- monoclinic MgCdZnSeS₂ in C2, No. 5: hybrid DFT (HSE06) (remark: doubtful: it includes the strain energy of another functional's geometry) ΔH_mix relative to MgCdZnS₃ (Imm2) and MgCdZnSe₃ (Imm2) 1.478 meV/atom
- MnSiO3 in R-3, +1.6% biaxial strain in the (0001) plane, other dimensions held: rigid-ion Morse (force field) (remark: without LO-TO splitting) maximum zone-center phonon frequency (no LO-TO splitting) 882 cm^-1
- trigonal Rb₂PbCl₆ in P3̄m1, No. 164, cell parameters taken from Cs₂PbCl₆: hybrid DFT (HSE06) (remark: without LO-TO splitting) maximum zone-center phonon frequency (no LO-TO splitting) 274 cm^-1
- trigonal ordered Ga₀.₆₂₅Al₀.₃₇₅P in P3m1, No. 156: DSH calculated E_gap 2.46 eV
- D022 VNi₃, (001) biaxial strain, ε = -1.5%: PET-OMAD-S (machine-learned potential) (remark: without LO-TO splitting) maximum zone-center phonon frequency (no LO-TO splitting) 290 cm^-1
- rhombohedral ordered MgS₀.₅Se₀.₅ in R3̄m, No. 166: DFT (r2SCAN) modulus of rigidity (Hill average) 51.70 GPa, Hill Young's modulus EH 125.6 GPa, stiffness matrix element C11 143.7 GPa, stiffness matrix element C12 39.64 GPa, stiffness matrix element C13 37.16 GPa
- tetragonal RuIr in P4/nmm, No. 129, cell parameters taken from RuNi: HSEsol calculated E_gap 0.00 eV
- Sr2ZnO2Br2 in C2/m: MACE-MPA-0 (machine-learned potential) cell volume per atom 22.4 Å³ per atom
- tetragonal CuAgAl₂O₄ in I4̄, No. 82: DFT (r2SCAN) highest Gamma-point phonon wavenumber of the calculated cell 808.3 cm^-1
- TaPtSi in Pnma: DFT-PBEsol DOS within ~0.4 eV of EF 0.521 states/eV per atom, modulus of rigidity (Hill average) 83.30 GPa, Hill Young's modulus EH 224.3 GPa, Hill-averaged Poisson ratio 0.347, longitudinal wave velocity of the polycrystalline aggregate 4.867 km s⁻¹, transverse acoustic velocity vT in polycrystalline form 2.357 km s⁻¹
- trigonal Al₃BP₃Sb in P3m1, No. 156, 4 GPa: DFT (r2SCAN) cell volume per atom 19.3 Å³ per atom
- rhombohedral Cd₄MgS₄Se in R3m, No. 160: r2SCAN+SOC (remark: doubtful: it includes the strain energy of another functional's geometry) formation energy per atom -0.97 eV per atom
- Ag3AuSe2 in R32, -1% uniaxial strain along [11-20]: optB86b-vdW calculated E_gap 0.00 eV; vs experiment: unstrained Ag3AuSe2 (I4132): band gap 0.9 eV (powder, diffuse reflectance)
- trigonal CsHgBiF₆ in P312, No. 149: AM05 cell volume per atom 23.9 Å³ per atom
- orthorhombic TaCoNi₂ in Fmmm, No. 69: hybrid DFT (HSE06) (remark: doubtful: a missing or small moment may come from starting with too little spin, or none) DOS within ~0.4 eV of EF 0.693 states/eV per atom
- In2Al3GaAs4P2 in Cm, at 3 GPa: DFT (r2SCAN) calculated E_gap 1.21 eV